{"formula": "Mo4Co2CuNi", "sg": "No. 25", "case": "superlattice period 2 + 2", "xc": "PET-OMat-S (machine-learned potential)", "V/N [Å3/atom]": 13.2}
{"formula": "β-RbCuC2", "experiment": "volume = 24.47 Å³/atom (diffraction)", "xc": "PET-MAD-S 1.6 (machine-learned potential)", "V/N [Å3/atom]": 24.9}
{"formula": "Ni2PdPtSi2", "sg": "No. 99", "case": "superlattice period 1 + 1", "xc": "hybrid DFT (HSE06)", "V/N [Å3/atom]": 12.5}
{"formula": "Hf2ZrTiC2Si2", "sg": "No. 1", "case": "superlattice period 2 + 2", "xc": "DFT-PBEsol", "V/N [Å3/atom]": 14.6}
{"formula": "Ba2Ca2Mg3Cd", "sg": "Cmm2", "case": "2 + 2 superlattice", "xc": "r²SCAN+SOC", "V/N [Å3/atom]": 35.1}
{"formula": "L10 NiPt", "sg": "No. 123", "xc": "PET-OMat-S (machine-learned potential)", "V/N [Å3/atom]": 13.3}
{"formula": "ZrSnGe2O8", "sg": "No. 65", "case": "superlattice period 2 + 2", "xc": "hybrid DFT (HSE06)", "V/N [Å3/atom]": 10.8}
{"formula": "La2MgPb", "sg": "No. 225", "xc": "AM05", "V/N [Å3/atom]": 30.2}
{"formula": "Ag2AuSn", "sg": "No. 156", "xc": "DFT-PBEsol", "V/N [Å3/atom]": 18.9}
{"formula": "TaSeS", "sg": "No. 8", "xc": "r²SCAN+D3(BJ)", "V/N [Å3/atom]": 20.9}
{"formula": "germanium(IV) selenide", "sg": "No. 137", "xc": "rev-vdW-DF2", "V/N [Å3/atom]": 25.6}
{"formula": "Ba2Ag4Zn2SiGe", "sg": "No. 25", "case": "superlattice period 1 + 1", "xc": "DFT (r2SCAN)", "V/N [Å3/atom]": 22.9}
{"formula": "MoWCo8Pt2", "sg": "No. 31", "case": "superlattice period 2 + 2", "xc": "DFT (r2SCAN)", "remark": "doubtful", "V/N [Å3/atom]": 12.2}
{"formula": "SnSiC", "sg": "I-4m2", "xc": "DFT-PBEsol", "remark": "doubtful: it relaxed to a cell whose proportions differ from the given one's by over 8%", "V/N [Å3/atom]": 16.6}
{"formula": "TiNbAl2", "sg": "P4/mmm", "case": "1 + 1 superlattice", "xc": "hybrid DFT (HSE06)", "V/N [Å3/atom]": 16.3}
{"formula": "PtAuAl", "sg": "No. 65", "case": "superlattice period 1 + 1", "xc": "DFT (r2SCAN)", "V/N [Å3/atom]": 15.6}